| crystal | symmetry | system | functional | remark | heat of formation [eV per atom] | measured |
|---|---|---|---|---|---|---|
| epsilon-indium monoselenide | - | - | PBE+D3(BJ) | - | -0.49 | InSe (R3m): formation enthalpy = -0.611 eV per atom (at 298 K) |
| Li₃Cl₂I | I4/mmm, #139 | - | LDA | - | -1.79 | - |
| MnP-type PdGe | Pnma | - | revPBE | doubtful: it includes the strain energy of another functional's geometry | -0.39 | - |
| KSbSe₂ | P2/c, #13 | - | PET-MAD-S 1.6 (machine-learned potential) | - | -0.83 | - |
| Mg2CdZnO4 | Amm2 | - | MACE-MPA-0 (machine-learned potential) | - | -2.02 | - |
| Ga₇AsSb₆ | R3m, #160 | - | r²SCAN+rVV10 | doubtful: it includes the strain energy of another functional's geometry | -0.22 | - |
| hafnium oxysulfide | P2₁3, #198 | - | PBEsol | - | -2.60 | - |
| Hf₃Mo₂WC₃N₃ | P31m, #157 | - | PBEsol | - | -0.74 | - |
| AsP | Cmc2₁, #36 | - | PET-OMAD-S (machine-learned potential) | doubtful: it includes the strain energy of another functional's geometry | 0.06 | - |
| Cr₂AsPS₈ | - | ultrathin sheet | PBEsol | - | -0.36 | - |
| copper indium hafnium oxide (CuInHfO₄) | Imma, #74 | - | r²SCAN | doubtful: a reported test of magnetic order or of stability may not show what is said of it | -2.26 | - |
| TaSnS₂Se₂ | Pm, #6 | - | PET-MAD-S 1.6 (machine-learned potential) | doubtful: it includes the strain energy of another functional's geometry | -0.73 | - |
| ordered Sr₀.₅Ca₀.₅HfO₃ | I4̄2m, #121 | - | PBE | - | -3.38 | - |
| ZnSiSb₂ | R3m, #160 | - | r²SCAN+SOC | doubtful: it includes the strain energy of another functional's geometry | 0.06 | - |
| ordered In₀.₇₅Ga₀.₂₅Te₀.₅Se₀.₅ | Cm, #8 | - | PET-OMat-S+D3(BJ) (machine-learned potential) | - | -0.38 | - |
| Co2AlSi2 | P-3m1 | - | PBEsol | doubtful: it includes the strain energy of another functional's geometry | -0.60 | - |
| YScGa2O6 | R3 | - | PBE | doubtful: it includes the strain energy of another functional's geometry | -2.59 | - |
| ordered Mg₀.₂Cd₀.₈Se₀.₆Te₀.₄ | R3m, #160 | - | PBE+D4 | doubtful: it includes the strain energy of another functional's geometry | -0.58 | - |
| indium gallium nitride (InGa₂N₃) | Cm, #8 | - | r²SCAN+D3(BJ) | doubtful: it includes the strain energy of another functional's geometry | -0.44 | - |
| MnFe₃ intermetallic | Pm3̄m, #221 | - | PET-OMat-S (machine-learned potential) | - | 0.06 | - |
| ordered Hf₀.₅Zr₀.₅As₂ | Pmn2₁, #31 | - | PET-OMat-S (machine-learned potential) | - | -0.78 | - |
| In₃Sb₃SeTe₄S₄ | Cm, #8 | - | PBE+D3(BJ) | - | -0.33 | - |
| Ta₃SiGe₄ | P4̄3m, #215 | - | PET-OMat-S (machine-learned potential) | - | 0.86 | - |
| CdZnGeS₄ | Imma, #74 | - | PET-MAD-S 1.6+D3(BJ) (machine-learned potential) | - | -0.61 | - |
| K2PtC2 | P-3m1 | - | vdW-DF-C09 | doubtful: it includes the strain energy of another functional's geometry | -0.03 | - |
| marcasite iron ditelluride | - | - | rSCAN | doubtful: it includes the strain energy of another functional's geometry | -0.08 | formation enthalpy = -17.2 kcal/mol, or -0.249 eV/atom (298 K) |
| hafnium platinum silicide (HfPtSi) | Pnma, #62 | - | revPBE | doubtful: it includes the strain energy of another functional's geometry | -1.04 | - |
| Ti2NbN3 | Immm | - | PET-OMat-S (machine-learned potential) | - | -1.50 | - |
| Cs2S3 | Cmc21 | - | PBEsol | - | -0.89 | - |
| MgCuAs | P4/nmm | - | PBE | - | -0.35 | - |
| SnPt2Se6 | R-3 | - | PBE+D3(BJ) | - | -0.39 | - |
| BiSbSeTe2 | C2/m | sheet, 1 layer | PET-MAD-S 1.6+D3(BJ) (machine-learned potential) | - | -0.23 | - |